compound & space group & case & experimental value & method & remark & result \\
\hline
Hf4CoIr3Sb4 & P-43m, cubic & - & - & DFT-PBEsol & doubtful & static εr 22 \\
ilmenite-type sodium bismuthate & - & - & - & DFT (LDA) & - & effective mass of electrons 0.34 m₀ \\
ZrTaSi4 & C2/m, monoclinic & - & - & DFT-PBEsol & - & electronic DOS in a window of about ±0.4 eV centered on the Fermi energy 0.394 states/eV per atom \\
cubic hafnium oxide & Fm-3m, cubic & - & HfO2 (P21/c): shear modulus 109.2 GPa (powder, sonic resonance at room temperature); HfO2 (monoclinic, P21/c): Young's modulus 246 GPa (ceramic, 298 K); HfO2 (phase not stated): Poisson's ratio 0.25 (bulk value) & MACE-MPA-0 (machine-learned potential) & - & VRH shear modulus G 111.1 GPa; Hill-averaged Young's modulus 289.9 GPa; C11 581.6 GPa; C12 81.11 GPa; C44 59.91 GPa; Voigt-Reuss-Hill Poisson ratio ν_VRH 0.305 \\
Mg2SiGeN4 & Pc, monoclinic & -0.75% biaxial strain in the (010) plane & - & HSE06@PBE & - & calculated band gap 4.9 eV \\
NiAs-type scandium monotelluride & P6_3/mmc, hexagonal & +3% biaxial strain in the (0001) plane, other dimensions held & - & DFT-PBE & without LO-TO splitting & maximum zone-center phonon frequency (no LO-TO splitting) 190 cm^-1 \\
CdSn5Se6 & Cmm2, orthorhombic & - & - & r2SCAN+rVV10 & - & calculated band gap 0.0 eV \\
PbCaTiSnO6 & F-43m & - & - & hybrid DFT (HSE06) & - & calculated band gap 4.7 eV \\
Sn4S5Se3 & Cm & -1.5% biaxial strain in the (001) plane, other dimensions held & - & DFT-PBE & doubtful & hole effective mass (harmonic mean over directions) 0.680 m₀ \\
WMoAl10 & P312, trigonal & -0.5% uniaxial strain along [1-100] & - & DFT-PBE & - & V/N 15 Å³ per atom \\
ScInAl2O6 & R3 & -1.5% uniaxial strain along [0001] & - & DFT-PBE & - & average lateral strain 0.257 % \\
Y2PF3 & Cmmm, orthorhombic & at 6 GPa & - & PET-MAD-S 1.6 (machine-learned potential) & - & lowest zone-center optical phonon frequency (negative if imaginary) -87.55 cm^-1 \\
tetragonal CsO2 & I4/mmm & at 6 GPa & CsO2 (I4/mmm) at ambient pressure: density 3.8 g/cm³ (298 K); CsO2 (tetragonal, I4/mmm) at ambient pressure: a = 6.293 Å & DFT (r2SCAN) & - & a 4.114 Å; cell length c 6.913 Å; D_calc 4.679 g/cm3; average nearest-neighbor distance ⟨dNN⟩ 1.819 Å; relative volume change -15.51 % \\
tetragonal germanium dioxide & - & +1.5% biaxial strain in the (001) plane & - & DFT-PBE & - & total energy per atom referenced to zero strain 3.560 meV per atom; average in-plane stress (tensile positive) 4.177 GPa \\
AgZr2 & Cmmm & - & - & DFT-PBE & - & formation energy per atom 0.0 eV atom⁻¹ \\
IrNiGeSi & Pmn2_1, orthorhombic & - & - & PET-OMat-S (machine-learned potential) & without LO-TO splitting & maximum zone-center phonon frequency (no LO-TO splitting) 363 cm^-1 \\
TiSi2O6 & C222, orthorhombic & at 12 GPa & - & DFT-PBE & - & a 5.026 Å; b 8.941 Å; cell length c 5.812 Å; D_calc 2.543 g/cm3; average nearest-neighbor distance ⟨dNN⟩ 1.625 Å \\
SnSSe & P3m1, trigonal & on the lattice of ZrSSe & - & HSE06@PBE & - & calculated direct band gap 2.137 eV \\
HAlO2 & Pmn21 & - & HAlO2 (boehmite, Cmcm): refractive index 1.64 (at 589 nm, single listed index) & DFT-PBEsol & - & lowest zone-center optical phonon frequency (negative if imaginary) 268.5 cm^-1; mean high-frequency relative permittivity 3.237; direction-averaged n(0) 1.799 \\
Ge3Si13 & Pm & -0.75% biaxial strain in the (001) plane & - & DFT-PBE & - & largest Ge–ligand distance in the first coordination shell 2.431 Å; strain perpendicular to the (001) plane 0.313 % \\
hafnium germanate & I-4m2, tetragonal & - & - & PET-OMat-S (machine-learned potential) & - & C44 46.65 GPa; Voigt-Reuss-Hill Poisson ratio ν_VRH 0.350; speed of sound (longitudinal, polycrystalline) 6.023 km/s; transverse wave speed cT in a polycrystalline solid 2.890 km/s; ΘD (elastic) 415.7 K \\
iron & Fm-3m, cubic & - & Fe (Im-3m): shear modulus 82.2 GPa (averaged from the elastic constants by Kröner's method, at room temperature, by resonant ultrasound spectroscopy, on a single crystal), Young's modulus 210 GPa (welded) & DFT (LDA) & - & electronic DOS in a window of about ±0.2 eV centered on the Fermi energy 1.559 states/eV per atom; average band velocity magnitude at EF 3.877 10⁵ m/s; VRH shear modulus G 206.8 GPa; Hill-averaged Young's modulus 517.7 GPa; C11 514.6 GPa; C12 263.8 GPa \\
rock salt nickel oxide & - & - & C44 110 GPa (298 K, experiment quoted from du Plessis et al. 1971), Poisson's ratio 0.28 (single crystal, 298 K), longitudinal speed of sound 6.6 km/s (293 K), transverse speed of sound 3.65 km/s (298 K), Debye temperature 595 K (NaCl-type, T -> 0 K) & optB88-vdW & doubtful & C44 44.63 GPa; Voigt-Reuss-Hill Poisson ratio ν_VRH 0.385; speed of sound (longitudinal, polycrystalline) 6.436 km/s; transverse wave speed cT in a polycrystalline solid 2.784 km/s; ΘD (elastic) 450.3 K \\
CrRu3Si4 & R3, rhombohedral & - & - & PET-OMat-S (machine-learned potential) & - & C44 73.07 GPa \\
SnSiO4 & P2, monoclinic & - & - & PBE+D3(BJ) & - & calculated direct band gap 2.255 eV \\
Al5P3As2 & R3m & - & - & DFT-PBE & - & static εr 11 \\
kappa-alumina & - & -2.4% biaxial strain in the (010) plane & - & DFT-PBE & - & effective mass of electrons 0.38 m₀ \\
MnNi2GaSn & Pnma, orthorhombic & - & - & DFT-PBE & - & V/N 15 Å³ per atom \\
Co3NiGeSi3 & R3, rhombohedral & -1% biaxial strain in the (0001) plane & - & GFN1-xTB (tight binding) & - & V/N 12 Å³ per atom \\
CoAuCu2Sn4 & P2/m, monoclinic & -3% biaxial strain in the (001) plane & - & DFT (LDA) & - & electronic DOS in a window of about ±0.2 eV centered on the Fermi energy 0.512 states/eV per atom \\
GeSiO4 & Cmmm & +3% biaxial strain in the (001) plane & - & PET-OMAD-S+D3(BJ) (machine-learned potential) & - & V/N 9 Å³ per atom \\
Fe3IrPt3Ni & P2/m, monoclinic & - & - & MACE-MPA-0 (machine-learned potential) & - & V/N 14 Å³ per atom \\